Computed values

* Zr5Au3S [P63/mcm]: r2SCAN G 54.4 GPa, elastic modulus (E) 144 GPa, Poisson's ratio ν 0.33, density 10.2 g cm⁻³, incompressibility K 138 GPa, universal anisotropy 0.28
* BaMn(SO4)2 [R-3]: r²SCAN+U G 31.8 GPa, elastic modulus (E) 80.5 GPa, Poisson's ratio ν 0.27, density 4.05 g cm⁻³, incompressibility K 56.1 GPa, universal anisotropy 0.94
* CrMn3Pd12 [P4/mmm]: r2SCAN G 54.9 GPa, elastic modulus (E) 148 GPa, Poisson's ratio ν 0.35, density 10.4 g cm⁻³, incompressibility K 163 GPa, universal anisotropy 1.6
* EuC2 [C2/c]: r2SCAN G 28.9 GPa, elastic modulus (E) 73.2 GPa, Poisson's ratio ν 0.27, density 5.76 g cm⁻³, incompressibility K 51.7 GPa, universal anisotropy 3.5
* Bi2O3 [Pbcn]: r2SCAN G 23.2 GPa, elastic modulus (E) 55.9 GPa, Poisson's ratio ν 0.21, density 8.78 g cm⁻³, incompressibility K 23.6 GPa, universal anisotropy 2.8; vs measured: Bi2O3 (alpha, monoclinic, P21/c): bulk modulus 85.4 GPa (powder, 300 K, high-pressure synchrotron XRD); Bi2O3 (α (bismite), P21/c): density 9.371 g/cm³ (298 K, X-ray density); Bi2O3 (β (tetragonal)): Young's modulus 90 GPa (490 nm film on fused quartz, (021) oriented, nanoindentation)
* Sr2PtGe [P21/m]: r2SCAN G 17.7 GPa, elastic modulus (E) 47.2 GPa, Poisson's ratio ν 0.33, density 6.45 g cm⁻³, incompressibility K 45.5 GPa, universal anisotropy 1.4
* La2SF4 [P42/mnm]: r2SCAN G 38.2 GPa, elastic modulus (E) 102 GPa, Poisson's ratio ν 0.33, density 5.73 g cm⁻³, incompressibility K 100 GPa, universal anisotropy 1.6
* La2Ir5Zn5 [Pmmm]: r2SCAN G 68.5 GPa, elastic modulus (E) 179 GPa, Poisson's ratio ν 0.31, density 12.5 g cm⁻³, incompressibility K 157 GPa, universal anisotropy 0.16
* CaFeF6 [P-1]: r²SCAN+U G 15.2 GPa, elastic modulus (E) 35.5 GPa, Poisson's ratio ν 0.17, density 3.16 g cm⁻³, incompressibility K 13.9 GPa, universal anisotropy 11
* Ti2Pd2AlSb [I-42d]: r2SCAN G 55.5 GPa, elastic modulus (E) 146 GPa, Poisson's ratio ν 0.32, density 6.78 g cm⁻³, incompressibility K 131 GPa, universal anisotropy 0.30
* Zr4VRu5 [P4/mmm]: r2SCAN G 86.1 GPa, elastic modulus (E) 226 GPa, Poisson's ratio ν 0.31, density 9.24 g cm⁻³, incompressibility K 199 GPa, universal anisotropy 0.34
* Zr2VS4 [C2/m]: r2SCAN G 54.6 GPa, elastic modulus (E) 135 GPa, Poisson's ratio ν 0.23, density 4.50 g cm⁻³, incompressibility K 83.8 GPa, universal anisotropy 0.43
* W2Fe3Co [P63/mmc]: r2SCAN G 112 GPa, elastic modulus (E) 290 GPa, Poisson's ratio ν 0.29, density 12.9 g cm⁻³, incompressibility K 234 GPa, universal anisotropy 0.10
* Sc5Sb3S [P63/mcm]: r2SCAN G 53.2 GPa, elastic modulus (E) 132 GPa, Poisson's ratio ν 0.24, density 5.39 g cm⁻³, incompressibility K 84.2 GPa, universal anisotropy 0.12
* RuB4 [Pmmn]: r2SCAN G 207 GPa, elastic modulus (E) 498 GPa, Poisson's ratio ν 0.20, density 5.94 g cm⁻³, incompressibility K 278 GPa, universal anisotropy 0.70
* La2MgN [R3m]: r²SCAN+rVV10 G 22.0 GPa, elastic modulus (E) 56.5 GPa, Poisson's ratio ν 0.29, density 5.04 g cm⁻³, incompressibility K 44.3 GPa, universal anisotropy 0.18
* CaRhRuO6 [P-31c]: r2SCAN G 44.8 GPa, elastic modulus (E) 118 GPa, Poisson's ratio ν 0.32, density 4.98 g cm⁻³, incompressibility K 92.8 GPa, universal anisotropy 0.91
* La5Zn4Ga [P4/mmm]: r2SCAN G 26.4 GPa, elastic modulus (E) 67.4 GPa, Poisson's ratio ν 0.27, density 6.41 g cm⁻³, incompressibility K 49.7 GPa, universal anisotropy 0.62
* AuGeSiP3 [Cm]: r2SCAN G 44.2 GPa, elastic modulus (E) 115 GPa, Poisson's ratio ν 0.30, density 5.45 g cm⁻³, incompressibility K 93.2 GPa, universal anisotropy 1.0
* ordered Hg0.2Cd0.8S [R3m]: r²SCAN+rVV10 G 15.4 GPa, elastic modulus (E) 42.7 GPa, Poisson's ratio ν 0.39, density 5.35 g cm⁻³, incompressibility K 62.8 GPa, universal anisotropy 1.5; vs measured: Hg0.2Cd0.8S (phase not stated): density 5.492 g/cm³ (orthorhombic, calculated from X-ray cell)
* V7Al [R-3m]: r2SCAN G 52.8 GPa, elastic modulus (E) 139 GPa, Poisson's ratio ν 0.32, density 5.84 g cm⁻³, incompressibility K 125 GPa, universal anisotropy 0.05
* Y3Ga4Al2 [C2/m]: r2SCAN G 59.5 GPa, elastic modulus (E) 142 GPa, Poisson's ratio ν 0.20, density 5.21 g cm⁻³, incompressibility K 74.4 GPa, universal anisotropy 0.26
* Zr3S [Cmcm]: r2SCAN G 58.8 GPa, elastic modulus (E) 152 GPa, Poisson's ratio ν 0.29, density 6.49 g cm⁻³, incompressibility K 123 GPa, universal anisotropy 0.33
* Sr2InGaSe5 [Cmc21]: r²SCAN+rVV10 G 21.5 GPa, elastic modulus (E) 55.6 GPa, Poisson's ratio ν 0.29, density 5.32 g cm⁻³, incompressibility K 43.2 GPa, universal anisotropy 1.7
* Y6MnAs2 [P-62m]: r²SCAN+rVV10 G 40.7 GPa, elastic modulus (E) 101 GPa, Poisson's ratio ν 0.24, density 5.34 g cm⁻³, incompressibility K 62.8 GPa, universal anisotropy 0.22
* CuGaAlO4 [P4122]: r2SCAN G 88.0 GPa, elastic modulus (E) 231 GPa, Poisson's ratio ν 0.31, density 5.45 g cm⁻³, incompressibility K 204 GPa, universal anisotropy 0.94
* V5W5Cr2 [C2/m]: r2SCAN G 92.1 GPa, elastic modulus (E) 247 GPa, Poisson's ratio ν 0.34, density 12.6 g cm⁻³, incompressibility K 256 GPa, universal anisotropy 0.37
* MoPt12Al3 [P4/mmm]: r2SCAN G 96.7 GPa, elastic modulus (E) 257 GPa, Poisson's ratio ν 0.33, density 17.6 g cm⁻³, incompressibility K 251 GPa, universal anisotropy 0.20
* Zr8Pt3Ag [P4/mmm]: r2SCAN G 54.5 GPa, elastic modulus (E) 144 GPa, Poisson's ratio ν 0.32, density 9.69 g cm⁻³, incompressibility K 133 GPa, universal anisotropy 0.58
* Sn4Se3S2 [C2/m]: r²SCAN+rVV10 G 13.9 GPa, elastic modulus (E) 37.4 GPa, Poisson's ratio ν 0.35, density 5.42 g cm⁻³, incompressibility K 37.6 GPa, universal anisotropy 5.1
* Y4Al3 [P6/mmm]: r2SCAN G 42.4 GPa, elastic modulus (E) 104 GPa, Poisson's ratio ν 0.22, density 4.23 g cm⁻³, incompressibility K 62.4 GPa, universal anisotropy 0.03
* C3H4LiN7O [P-1]: r²SCAN+rVV10 G 10.9 GPa, elastic modulus (E) 29.3 GPa, Poisson's ratio ν 0.35, density 1.74 g cm⁻³, incompressibility K 23.8 GPa, universal anisotropy 19